Task: estimate the PBEsol result for GaIn3Sb4 (#115).
Answer: volume 33.1 Å³ per atom

Q: What does rigid-ion Morse (force field) give for Ca2Sr3BaO6 (#12)?
A: The volume is 16.5 Å³ per atom.

Q: What does LDA give for Sc2RbCl7 (#65) (-1.5% equibiaxial strain in (001))?
A: The volume is 23.9 Å³ per atom.

Task: estimate the optB88-vdW result for tetragonal scheelite bismuth vanadate (#88) (+1.5% equibiaxial strain in (110)).
Answer: volume 13.5 Å³ per atom
In the lab, unstrained BiVO4 (Pbcn) shows a volume of 13.44 Å³/atom (diffraction).

Q: What does LDA give for 2H-tin disulfide (+0.8% equibiaxial strain in (10-10))?
A: The volume is 22.0 Å³ per atom.

Q: What does r2SCAN+rVV10+SOC give for pyrochlore lutetium titanate (under uniaxial strain of -1% in the [001] direction)?
A: The volume is 11.2 Å³ per atom.

Task: estimate the HSE06 result for Ga4P2AsSb (P3m1).
Answer: volume 23.0 Å³ per atom

Q: What does HSE06 give for GaInZn (#129)?
A: The volume is 20.2 Å³ per atom.

Q: What does rVV10 give for Ti2Zr2GeSi (#99) (-1% equibiaxial strain in (001))?
A: The volume is 17.9 Å³ per atom.

Task: estimate the revTPSS result for SrCaO2 (P4/nmm) (2 + 2 superlattice).
Answer: volume 15.8 Å³ per atom

Task: estimate the PBEsol result for AgTi2Zr3 (#123).
Answer: volume 19.4 Å³ per atom

Task: estimate the PBEsol+D3 result for alpha-cristobalite silica (#92).
Answer: volume 12.1 Å³ per atom
Measurements on it find a volume of 14.36 Å³/atom (301 K, diffraction).